First-principles data

| Crystal | Space group | System | Functional | Result | experiment |
|---|---|---|---|---|---|
| Ni2SbTe2 | P63/mmc | Mn substituting for Ni, 8.33% Mn | rev-vdW-DF2 | lattice constant a 3.927 Å; lattice constant c 15.78 Å; mean distance from the doped site to its 7 nearest neighbours 2.656 Å; change in volume per atom 1.036 % | - |
| Sn4S3Se5 | P1 | - | PBE+D3(BJ) | lattice constant a 3.774 Å; lattice constant b 6.533 Å; lattice constant c 12.43 Å | - |
| Zn3STe2 | P3m1 | Bi replacing Te (Bi_Te) (site 2 of 2), 12.5% Bi | DFT-PBEsol | lattice constant a 4.107 Å; lattice constant c 10.22 Å; mean distance from the doped site to its 4 nearest neighbours 2.626 Å; change in volume per atom 0.327 % | - |
| AlGa3P2As2 | Pm | Si replacing Ga (Si_Ga) (site 3 of 3), under +1.6% of biaxial strain in the (001) plane (on the ordered crystal's own axes), 16.7% Si | DFT-PBE | lattice constant a 5.703 Å; lattice constant b 4.040 Å; lattice constant c 7.817 Å; mean distance from the doped site to its 4 nearest neighbours 2.350 Å; change in volume per atom -1.044 % | - |
| Sn3Hf3N8 | R-3m | - | DFT-PBEsol | lattice constant a 6.394 Å; lattice constant c 15.57 Å | - |
| Ti2ZrN3 | C2/m | Nb replacing Zr (Nb_Zr), 1 in 5 | DFT-PBE | lattice constant a 5.350 Å; lattice constant b 9.263 Å; lattice constant c 3.085 Å; mean distance from the doped site to its 6 nearest neighbours 2.209 Å; change in volume per atom -0.992 % | - |
| AlTi4N5 | R-3m | - | DFT-PBE | lattice constant a 2.979 Å; lattice constant c 36.70 Å | - |
| MoWTaP3 | Amm2 | C replacing P (C_P) (next to 4 Mo and 2 W), 6.67% C | DFT (r2SCAN) | lattice constant a 3.200 Å; lattice constant b 3.244 Å; lattice constant c 16.92 Å; mean distance from the doped site to its 6 nearest neighbours 2.340 Å; change in volume per atom -1.792 % | - |
| Cu3SbSe4 | I-42m | - | DFT-PBE | lattice constant a 5.729 Å; lattice constant c 11.40 Å; density 5.573 g/cm³; mean distance to the nearest neighbour 2.451 Å; shortest distance between two atoms 2.421 Å | a = 5.654, c = 11.256 Å (298 K), density 6 g/cm³ (298 K, pycnometric) |
| Al2GaSb3 | P3m1 | - | DFT (r2SCAN) | lattice constant a 4.362 Å; lattice constant c 10.68 Å; density 4.614 g/cm³; mean distance to the nearest neighbour 2.667 Å; shortest distance between two atoms 2.659 Å | - |
| zirconium silicon sulfide | P4/nmm | Hf replacing Zr (Hf_Zr), under -2.4% of biaxial strain in the (001) plane, 1 in 8 | DFT-PBEsol | lattice constant a 3.438 Å; lattice constant c 8.163 Å; mean distance from the doped site to its 9 nearest neighbours 2.699 Å; change in volume per atom -0.239 % | - |
| NaKH2 | P4/mmm | Sr replacing K (Sr_K), 10% Sr | DFT (LDA) | lattice constant a 3.629 Å; lattice constant c 5.122 Å; mean distance from the doped site to its 6 nearest neighbours 2.428 Å; change in volume per atom -0.434 % | - |
| InSc2N3 | - | (001)-cut slab, about 10 Å thick ({110} on the underlying cubic axes) | DFT-PBEsol | lattice constant a 3.220 Å; lattice constant b 4.539 Å; mean distance to the nearest neighbour 2.136 Å; height between the outermost atoms 8.040 Å | - |
| antifluorite dipotassium telluride | - | - | DFT-PBE | lattice constant a 8.201 Å; density 2.478 g/cm³; mean distance to the nearest neighbour 3.551 Å; mean distance from K to its 4 nearest neighbours 3.551 Å | a = 8.152 Å (diffraction), density 2.51 g/cm³ (fluorite, X-ray) |
| TaNbO5 | Pm | N substituting for O (next to 2 Ta), 1 in 20 | DFT (r2SCAN) | lattice constant a 3.841 Å; lattice constant b 3.856 Å; lattice constant c 6.858 Å; mean distance from the doped site to its 2 nearest neighbours 1.989 Å; change in volume per atom 0.138 % | - |
| AgCuAl2O4 | P-6m2 | - | DFT-PBE | lattice constant a 2.907 Å; lattice constant c 11.91 Å; density 5.513 g/cm³; mean distance to the nearest neighbour 1.944 Å; shortest distance between two atoms 1.892 Å | - |